Calculated properties

LDA run on GeSiO4 (Fmmm), at 4 GPa (remark: doubtful) finished: hole eff. mass (directional harmonic avg.) = 1.682 m₀
PBE run on ordered Mg0.125Cd0.375Zn0.5O (Pm), +0.75% uniaxial strain along [001] finished: hole eff. mass (directional harmonic avg.) = 0.343 m₀
PBEsol run on Pb2SnTiO6 (Fm-3m) finished: hole eff. mass (directional harmonic avg.) = 0.530 m₀, arithmetic mean of the Voigt and Reuss shear moduli = 46.31 GPa, VRH Young's modulus = 127.7 GPa, elastic constant C11 = 296.7 GPa, elastic constant C12 = 116.3 GPa
PBE run on cadmium manganese sulfide (Cd3MnS4) (Pmm2) finished: hole eff. mass (directional harmonic avg.) = 0.530 m₀, max. atomic spin moment ms = 4.481 Bohr magnetons
AM05 run on HfSnSi2O8 (Pm), +2% biaxial strain in the (001) plane finished: hole eff. mass (directional harmonic avg.) = 1.687 m₀
PBE run on ordered Mg0.25Zn0.75S (Pmm2), +2% biaxial strain in the (001) plane finished: hole eff. mass (directional harmonic avg.) = 0.468 m₀, E_strain = 3.767 meV/atom, mean in-plane stress σ∥ (positive = tensile) = 1.437 GPa
r²SCAN run on yttrium scandium gallium nitride (Y2Sc2GaN5) (C2/m), on the lattice of Y2Sc2InN5 finished: hole eff. mass (directional harmonic avg.) = 0.475 m₀
PBE run on double perovskite Ba2CaMoO6, +3% biaxial strain in the (001) plane (remark: doubtful) finished: hole eff. mass (directional harmonic avg.) = 1.928 m₀
PBEsol run on ordered Hf0.5Zr0.25Ti0.25S2, atomically thin sheet finished: hole eff. mass (directional harmonic avg.) = 0.211 m₀
PBEsol run on phenacite-type trigermanium tetranitride (remark: doubtful) finished: hole eff. mass (directional harmonic avg.) = 6.220 m₀
WC run on calcium bismuth chloride (Ca3BiCl3) (Pm-3m) finished: hole eff. mass (directional harmonic avg.) = 0.313 m₀
LAK run on gallium aluminum oxide (GaAlO3) (Cm), -2.4% biaxial strain in the (100) plane (remark: doubtful) finished: hole eff. mass (directional harmonic avg.) = 3.594 m₀
r2SCAN+D3(BJ) run on cesium indium selenide (CsInSe3) (P21/c) finished: hole eff. mass (directional harmonic avg.) = 1.276 m₀
PBE run on calcium lead titanium oxide (CaPbTi2O6) (Pmm2), on the lattice of SrPbTi2O6 (remark: doubtful) finished: hole eff. mass (directional harmonic avg.) = 1.435 m₀
mBJ run on lutetium bismuth aluminum oxide (LuBiAl2O6) (R3), -2.4% biaxial strain in the (0001) plane finished: hole eff. mass (directional harmonic avg.) = 1.794 m₀
LDA run on lutetium scandium oxide (P3m1) finished: hole eff. mass (directional harmonic avg.) = 0.859 m₀
PBE run on Ge2Sc2STe4 (Cm) (remark: doubtful) finished: hole eff. mass (directional harmonic avg.) = 0.444 m₀
PBE run on tapiolite-(Mn) (manganese(II) tantalate) (remark: doubtful) finished: hole eff. mass (directional harmonic avg.) = 1.687 m₀
PBE run on ordered Sn0.25Si0.75O2 (C2/m), +0.5% biaxial strain in the (100) plane finished: hole eff. mass (directional harmonic avg.) = 1.374 m₀, E_strain = 0.592 meV/atom, mean in-plane stress σ∥ (positive = tensile) = 2.390 GPa
PBE run on cadmium monosulfide (P63mc) finished: hole eff. mass (directional harmonic avg.) = 0.309 m₀; vs measured: CdS (wurtzite, P63mc): hole mass 0.8 m_e
PBE run on ordered Ge0.25Si0.75O2 (Cmmm), +3% biaxial strain in the (001) plane, other dimensions held finished: hole eff. mass (directional harmonic avg.) = 1.415 m₀
mBJ run on Ge11Si (Cm) finished: hole eff. mass (directional harmonic avg.) = 0.126 m₀
GFN1-xTB (tight binding) run on ordered Hf0.25Ti0.75O2 (Cm), +3.6% biaxial strain in the (001) plane (remark: doubtful) finished: hole eff. mass (directional harmonic avg.) = 3.595 m₀, E_strain = 20.48 meV/atom, mean in-plane stress σ∥ (positive = tensile) = 7.456 GPa
PBEsol run on YTaO4 (P21) finished: hole eff. mass (directional harmonic avg.) = 1.848 m₀, arithmetic mean of the Voigt and Reuss shear moduli = 87.03 GPa, VRH Young's modulus = 222.3 GPa, polycrystalline Poisson's ratio ν (Hill average) = 0.277, polycrystalline longitudinal elastic wave velocity vl = 5.984 km/s; vs measured: YTaO4 (P2/c): Young's modulus 182 GPa (film, nanoindentation)
PBE run on barium indium niobium oxide (Ba4InNbO8) (C2/m), +2% biaxial strain in the (100) plane (remark: doubtful) finished: hole eff. mass (directional harmonic avg.) = 1.819 m₀
GLLB-SC run on phosphorus(III) bromide (P63) finished: hole eff. mass (directional harmonic avg.) = 4.549 m₀
r²SCAN run on Sn2Ge2SeTe3 (Cm) (remark: doubtful) finished: hole eff. mass (directional harmonic avg.) = 0.143 m₀
PBE run on HfTiO4 (P21/m) finished: hole eff. mass (directional harmonic avg.) = 1.723 m₀
r²SCAN run on Zn3SSeTe (Imm2) finished: hole eff. mass (directional harmonic avg.) = 0.290 m₀
PBEsol run on GaAl2BAs4 (Cm), +0.8% uniaxial strain along [100] (remark: doubtful: the gap is so narrow that the bands may be inverted) finished: hole eff. mass (directional harmonic avg.) = 0.182 m₀
PBE+D3(BJ) run on Al2SeS (P-6m2), +1.5% biaxial strain in the (0001) plane finished: hole eff. mass (directional harmonic avg.) = 0.501 m₀, E_strain = 3.802 meV/atom, mean in-plane stress σ∥ (positive = tensile) = 1.774 GPa
WC run on YAlO3 (R32), +2.4% uniaxial strain along [1-100] (remark: doubtful) finished: hole eff. mass (directional harmonic avg.) = 1.683 m₀